Computed values

Compound & Symmetry & Case & Functional & Result & observed \\
\hline
Ge4SSe2Te & Pm & I substituting for Te, 1 in 4 & r2SCAN+rVV10 & length of lattice vector a 4.583 Å; unit-cell edge length b 3.816 Å; c-axis length 10.99 Å; mean dopant–neighbour distance over the 3 closest atoms 3.025 Å; volume change per atom -0.491 % & - \\
MgSSeZn & Pmm2, #25 & As_Se defect, 1 out of 8 & PBE & length of lattice vector a 3.967 Å; unit-cell edge length b 4.071 Å; c-axis length 5.795 Å; mean dopant–neighbour distance over the 4 closest atoms 2.539 Å; volume change per atom 0.191 % & - \\
In4SSe3 & P3m1, #156 & Bi_Se defect (site 2 of 3), dopant: Bi, 16.7% & PBE+D3(BJ) & length of lattice vector a 3.963 Å; c-axis length 16.99 Å; mean dopant–neighbour distance over the 3 closest atoms 2.995 Å; volume change per atom 1.584 % & - \\
As5Ga4In2Sb & Cm, #8 & Mg_In defect (next to 4 As), dopant: Mg, 16.7% & PBEsol & length of lattice vector a 15.45 Å; unit-cell edge length b 4.047 Å; c-axis length 10.04 Å; mean dopant–neighbour distance over the 4 closest atoms 2.572 Å; volume change per atom -0.915 % & - \\
alpha-TeI & P-1 & - & PBE+D3(BJ) & length of lattice vector a 7.983 Å; unit-cell edge length b 8.164 Å; c-axis length 9.814 Å; crystal density 5.630 g/cc; average nearest-neighbor distance 2.897 Å; mean interlayer d-spacing 7.495 Å & a = 8.201, b = 9.952, c = 7.995 Å (diffraction, on the paper's own axes), density 5.49 g/cm³ (α, single crystal) \\
Ga5InN6 & P3m1, #156 & O_N defect (site 1 of 6), 1 out of 18 & PBE & length of lattice vector a 3.281 Å; c-axis length 16.18 Å; mean dopant–neighbour distance over the 4 closest atoms 2.083 Å; volume change per atom 0.960 % & - \\
GeN8Si5 & I-4, #82 & - & PBE & length of lattice vector a 6.536 Å; c-axis length 6.585 Å & - \\
SSeZn2 & R3m, #160 & - & PBE & length of lattice vector a 3.948 Å; c-axis length 19.36 Å & - \\
rhombohedral BaO3Ti & - & - & PBE & length of lattice vector a 5.728 Å; c-axis length 7.071 Å & a = 5.654, c = 6.954 Å (diffraction) \\
CdHg2Te6Zn3 & P3m1, #156 & - & LDA & length of lattice vector a 4.393 Å; c-axis length 21.69 Å & - \\
AlNi & R-3m, #166 & - & PBEsol & length of lattice vector a 2.701 Å; c-axis length 11.58 Å; crystal density 5.833 g/cc; average nearest-neighbor distance 2.482 Å; smallest interatomic separation 2.482 Å & AlNi (Pm-3m): density 6.05 g/cm³ \\
Ag2Sr & - & slab model of the (110) surface, thickness ≈ 8 Å & PBE & length of lattice vector a 6.205 Å; unit-cell edge length b 6.205 Å; average nearest-neighbor distance 2.959 Å; vertical distance between the top and bottom atoms 7.439 Å & - \\
HfSiC2 & P63mc & - & PBE & length of lattice vector a 3.369 Å; c-axis length 10.82 Å; crystal density 7.201 g/cc; average nearest-neighbor distance 1.958 Å; smallest interatomic separation 1.860 Å & - \\
SiSSe & P3m1 & - & PBE+D3(BJ) & length of lattice vector a 3.372 Å; c-axis length 5.877 Å; crystal density 3.993 g/cc; average nearest-neighbor distance 2.372 Å; mean interlayer d-spacing 5.877 Å & SiSSe (phase not stated): density 2.67 g/cm³ (orthorhombic, shock-synthesised, X-ray density) \\
HfZrSn2Te8 & - & sheet & LDA & length of lattice vector a 3.870 Å; unit-cell edge length b 7.064 Å; average nearest-neighbor distance 2.856 Å; vertical distance between the top and bottom atoms 3.534 Å; mean interatomic distance between zirconium and its 6 nearest neighbouring atoms 2.859 Å; mean interatomic distance between hafnium and its 6 nearest neighbouring atoms 2.838 Å & - \\
HfS3TeZr & P3m1, #156 & Nb_Hf defect, 1 out of 4 & r2SCAN+D3(BJ) & length of lattice vector a 3.681 Å; c-axis length 12.26 Å; mean dopant–neighbour distance over the 6 closest atoms 2.521 Å; volume change per atom -1.842 % & - \\
Hf5NbCN5 & P3m1 & V substituting for Hf (site 4 of 5), 1 in 15 & PBE & length of lattice vector a 3.206 Å; c-axis length 15.66 Å; mean dopant–neighbour distance over the 6 closest atoms 2.265 Å; volume change per atom -1.065 % & - \\
Si2CGe & I-42d & - & r2SCAN & length of lattice vector a 4.974 Å; c-axis length 9.634 Å & - \\
MnCo3 & P4/mmm & - & PBEsol & length of lattice vector a 3.979 Å; c-axis length 2.793 Å; crystal density 8.699 g/cc; average nearest-neighbor distance 2.431 Å; mean interatomic distance between cobalt and its 8 nearest neighbouring atoms 2.431 Å & - \\
HfTi3Si8 & C2 & Al substituting for Si (next to 2 Hf, 6 Si and 4 Ti), 1 in 24 & PBEsol & length of lattice vector a 3.562 Å; unit-cell edge length b 13.59 Å; c-axis length 7.184 Å; mean dopant–neighbour distance over the 12 closest atoms 2.771 Å; volume change per atom 0.329 % & - \\
2H ε-GaSe & - & Si_Ga defect (site 2 of 2), 1 out of 16 & r2SCAN+D3(BJ) & length of lattice vector a 3.763 Å; c-axis length 15.92 Å; mean dopant–neighbour distance over the 4 closest atoms 2.367 Å; volume change per atom -0.416 % & - \\
rocksalt CsF & Fm-3m, #225 & - & r2SCAN & length of lattice vector a 6.014 Å & a = 6.014 Å (NaCl structure, 298 K) \\
S5Se3Zn8 & P3m1, #156 & - & PBEsol & length of lattice vector a 3.857 Å; c-axis length 25.25 Å & - \\
Hf2CO & R-3m & - & PBEsol & length of lattice vector a 3.223 Å; c-axis length 15.86 Å & - \\